tetragonal VCuAu₂ intermetallic (#119)
functional: GGA-PBEsol
remark: not the ground state
longitudinal speed of sound in a polycrystal: 4.053 km/s
transverse speed of sound in a polycrystal: 1.885 km/s
elastic Debye temperature: 256.8 K

ZnPbSn2P3Sb (P1), -0.5% biaxial strain in the (100) plane
functional: GAM
remark: without LO-TO splitting
highest zone-center phonon frequency: 319 cm-1

VPO5 (P4/nmm)
functional: G0W0+BSE
binding energy of the lowest direct exciton: 1.141 eV
energy of the lowest bright exciton: 3.416 eV
refractive index at 589 nm with excitons: 2.002

monoclinic strontium aluminum oxide (Sr₂Al₂O₅) (#12)
functional: PET-OMat-S (machine-learned potential)
lowest optical phonon at the zone centre (negative if imaginary): 91.80 cm⁻¹
mean lattice thermal conductivity at 300 K: 3.634 W/(m K)
mean lattice thermal conductivity at 300 K with a single isotope of each element: 3.639 W/(m K)

trigonal yttrium gallium selenide (YGaSe₃) (#156)
functional: mBEEF
hole mass (harmonic mean over directions): 0.599 m_e

YIn2GaN4 (Pmm2)
functional: HSE
lowest optical phonon at the zone centre (negative if imaginary): 96.86 cm⁻¹

orthorhombic strontium zinc oxide (#63), at the lattice parameters of BaZnO₂
functional: B1WC
calculated band gap: 2.89 eV
measured: SrZnO2 (Pnma): band gap 3.95 eV (nanostructure, optical absorption edge)

cubic calcium hexafluorosilicate (#225)
functional: HSE
remark: doubtful
hole mass (harmonic mean over directions): 4.819 m_e

tetragonal copper silver chloride (Cu₃AgCl₄) (#121), biaxial ε∥ = +1.6%, (001) plane
functional: r²SCAN
remark: without LO-TO splitting
highest zone-center phonon frequency: 242 cm-1

rhombohedral strontium niobium oxide (SrNbO₃) (#167)
functional: HSE
density of states within about 0.2 eV of the Fermi level: 0.229 states/eV per atom

K2NaIrH6 (Fm-3m)
functional: HSE
calculated band gap: 3.89 eV

orthorhombic ordered Ba₀.₅Sr₀.₅SbO₂Cl (#38)
functional: r²SCAN
lowest optical phonon at the zone centre (negative if imaginary): 92.11 cm⁻¹

rhombohedral ordered Cd₀.₂Hg₀.₈S₀.₄Se₀.₆ (#160)
functional: r²SCAN
formation energy: -0.35 eV/atom

monoclinic RbAuSeO₂ (#15)
functional: r²SCAN+D3(BJ)-ATM
mean electronic relative permittivity: 3.776
long-wavelength refractive index (mean over directions): 1.943

trigonal Ga₄NP₂Sb (#156), uniaxial [11̄00] strain of +1%
functional: vdW-DF2
density of states within about 0.2 eV of the Fermi level: 0.114 states/eV per atom

orthorhombic ordered HfGe₀.₅Si₀.₅O₄ (#35)
functional: HSE06+BSE
binding energy of the lowest direct exciton: 0.571 eV
refractive index at 589 nm with excitons: 2.042